DFT results

[rev-vdW-DF2] F₂S₂SiSr (Pmn2₁): formation energy = -2.07 eV/atom
[LDA+SOC] MoSSe (P6̄m2), -2.4% strain along the [11̄00] axis, no transverse cell relaxation: theoretical minimum vertical band gap = 0.949 eV
[MACE-MPA-0 (machine-learned potential)] Ba3HfNb2O9 (P4/mmm): average volume per atom = 14.5 Å3/atom
[DFT (PBE)] O₃SiZn (Ibam), +1.2% uniaxial deformation along [001]: electron effective mass m* = 0.45 m₀
[DFT (PBEsol)] Ge₅Se₇Sn₂ (C2/m), -3% uniaxial deformation along [001]: unit cell dimension a = 17.54 Å, lattice parameter b = 4.043 Å, c lattice constant = 9.600 Å, density = 6.045 g/cm3, mean nearest-neighbor separation = 2.759 Å, shortest bond length from Ge to its first coordination sphere = 2.717 Å
[r2SCAN+D3(BJ)] BrHg₂N (R3m) (remark: doubtful: it includes the strain energy of another functional's geometry): formation energy = 0.39 eV/atom; vs experiment: BrHg2N (phase not stated): formation enthalpy 15 kcal/mol
[optB86b-vdW] CuAl5 (P-3m1), -4.5% uniaxial strain along [0001]: longitudinal stress in uniaxial tension (+) or compression (−) = -1.144 GPa
[DFT (PBEsol)] SrRuO3 (I4/mcm), -1.5% biaxial strain in the (001) plane: average volume per atom = 11.7 Å3/atom; vs experiment: unstrained SrRuO3 (Pnma): volume 12.08 Å³/atom (diffraction)
[DFT (PBE)] Al₈TaTi₃ (Imm2), (010) in-plane biaxial strain of +2%: theoretical energy band gap = 0.00 eV
[r2SCAN meta-GGA] SnSi5 (P3m1) (remark: doubtful: the gap is so narrow that the bands may be inverted): electron effective mass m* = 0.28 m₀
[PET-OMat-S (machine-learned potential)] RhCo (P3m1) (remark: not the ground state): formation energy = 0.06 eV/atom
[PW91] Si-III: energy difference ΔE relative to the diamond-type (A4) structure = 163.6 meV/atom
[vdW-DF] Sr2NbRuO6 (I4/m): formation energy = -2.73 eV/atom
[PET-OMat-S (machine-learned potential)] Al₃CuPd₃Pt (P4mm): elastic constant C11 = 157.1 GPa, elastic constant C12 = 160.3 GPa, elastic constant C13 = 145.0 GPa, elastic constant C33 = 192.0 GPa, elastic constant C44 = 71.51 GPa
[PBE+D3(BJ)] lithium formate monohydrate (LiCH₃O₃), (001) in-plane biaxial strain of -1%: strain-induced change in total energy = 0.195 meV/atom, average in-plane normal stress (+ tensile, − compressive) = -0.322 GPa
[DFT (PBE)] H-BLaO₃, +1% uniaxial deformation along [001]: theoretical energy band gap = 4.07 eV
[DFT (PBE)] NbO₈Ru₃ (Cmmm), -4.5% uniaxial deformation along [100]: average DOS within approximately ±0.4 eV of the Fermi level = 0.583 states/eV per atom, strain-induced change in total energy = 15.05 meV/atom, longitudinal stress in uniaxial tension (+) or compression (−) = -10.41 GPa
[DFT (PBEsol)] PbVCO (P3m1), +2.25% shear strain between [1-100] and [0001]: density of states at the Fermi level = 0.202 states/eV per atom, Fermi-surface average of v_F = 5.219 10⁵ m/s, strain-induced change in total energy = 0.161 meV/atom, shear component of the stress tensor = 0.148 GPa
[rigid-ion Morse (force field)] GeO₄Sn (Pnc2), (001) in-plane biaxial strain of +1.5%: average volume per atom = 10.8 Å3/atom
[DFT (PBE)] GaN₂Y (P4̄m2) (remark: without LO-TO splitting): ω_max(Γ) = 583 1/cm
[rSCAN] HfZrTiTe6 (R3): average DOS within approximately ±0.2 eV of the Fermi level = 0.335 states/eV per atom
[SCAN] B8 BeSe: ΔE relative to the ZB phase = 559.4 meV/atom
[DFT (PBEsol)] BiKMg (P4/nmm): formation energy = -0.50 eV/atom
[optB88-vdW] CuIn₂Sn₂ (I4/mmm): average DOS within approximately ±0.2 eV of the Fermi level = 0.439 states/eV per atom